DFT results

1. platinum (Pt), (001) facet, slab thickness = 7.9 Å: PBE nearest-neighbor distance averaged over all atoms 2.764 Å, slab thickness between the outermost nuclei 5.814 Å, minimum atomic pair distance r_min 2.764 Å
2. wurtzite AlP (P63mc): PBEsol lattice parameter a 3.862 Å, lattice parameter c 6.340 Å, ρ_calc 2.351 g/cm³, nearest-neighbor distance averaged over all atoms 2.366 Å, minimum atomic pair distance r_min 2.366 Å; vs expt.: AlP (F-43m): density = 2.42 g/cm³
3. tetragonal BiCuSeO (No. 129): PBE V/N 17.8 Å³ per atom
4. trigonal InAlNSb (No. 156): PBEsol (remark: doubtful) mean Fermi velocity ⟨vF⟩ 3.997 10⁵ m/s
5. trigonal tellurium (Te) (No. 152), (0001) facet, slab thickness = 10.0 Å: PBE (remark: doubtful: it includes the strain energy of another functional's geometry) specific surface energy 0.32 J/m²
6. orthorhombic ordered Al0.25In0.5Ga0.25As0.5Sb0.5 (No. 25), v(In)[0], 32-atom cell, μi = μi(pure element): PET-MAD-S 1.6 (machine-learned potential) E_form 2.40 eV
7. monoclinic ordered Sb2S2.5Se0.5 (No. 8), two-dimensional crystal, 1-layer: revPBE+D3(BJ) (remark: doubtful) valence band maximum below the vacuum level 5.32 eV
8. TiMo3Fe8 (P3m1): PBE (remark: doubtful: it includes the strain energy of another functional's geometry) formation energy 0.00 eV atom⁻¹
9. rhombohedral GeSb2SeTe3 (No. 160): rev-vdW-DF2 theoretical direct gap Eg,dir 0.355 eV
10. trigonal ordered Sc0.5In0.5N (No. 156): PET-OMAD-S (machine-learned potential) elastic tensor component C44 65.56 GPa
11. monoclinic ordered In0.8Al0.1Ga0.1Sb (No. 8): PBEsol (remark: doubtful: it includes the strain energy of another functional's geometry) formation energy -0.08 eV atom⁻¹
12. ordered BiBr0.5I0.5Cl2, two-dimensional crystal: PBEsol theoretical band-gap energy 3.01 eV
13. In3Ga3Se4S2, two-dimensional crystal: r²SCAN (remark: doubtful) valence band maximum below the vacuum level 6.30 eV
14. TiSi (Cmmm): PBEsol formation energy -0.62 eV atom⁻¹; vs expt.: TiSi (orthorhombic, Pnma): formation enthalpy = -39.2 kcal/mol
15. nickel (Ni), slab cut parallel to the (111) plane, ≈10-Å-thick layer: LDA net spin moment 0.63 μ_B/atom
16. pyrite-type osmium disulfide: PW91 (remark: doubtful: it includes the strain energy of another functional's geometry) formation energy -0.38 eV atom⁻¹; vs expt.: formation enthalpy = -35 kcal/mol (298 K)
17. triclinic ordered AlAs0.5Sb0.5 (No. 1), v(Al)[0] (site 5 of 6), 24-atom cell, μi = μi(pure element): LDA (remark: doubtful: it includes the strain energy of another functional's geometry) E_form 2.84 eV
18. TaNb3O10 (Pm): HSE06@PBE theoretical band-gap energy 4.56 eV
19. Na2Bi2Se3S (Imm2): LDA (remark: doubtful: the cell and its end members may not have kept one structure) alloy formation enthalpy from the I41/amd parent compounds NaBiS2 and NaBiSe2 7.768 meV atom⁻¹
20. rhombohedral SnBiSbTe4 (No. 166): rVV10 formation energy -0.21 eV atom⁻¹
21. rhombohedral ordered Al0.75In0.25Sb0.75As0.25 (No. 160): PBEsol conduction-band effective mass 0.14 mₑ
22. monoclinic ordered Sc0.25Ga0.25Al0.5N (No. 6), +1.6% biaxial strain in the (001) plane ({10-10} of the parent hexagonal lattice): HSE06 theoretical largest eigenvalue gap in the neighborhood of the Fermi level 4.160 eV, theoretical energy gap between occupied and unoccupied states 4.160 eV
23. orthorhombic LiSbF2Br2 (No. 31), (100) facet, slab thickness = 5.9 Å: PBEsol conduction band minimum below the vacuum level 3.80 eV
24. low cristobalite (silica): HSE06@PBE theoretical largest eigenvalue gap in the neighborhood of the Fermi level 7.406 eV, theoretical energy gap between occupied and unoccupied states 7.406 eV; vs expt.: SiO2 (P3221): optical gap = 8.5 eV (the onset of absorption, not the exciton's peak, at 80 K, by optical absorption, on a single crystal)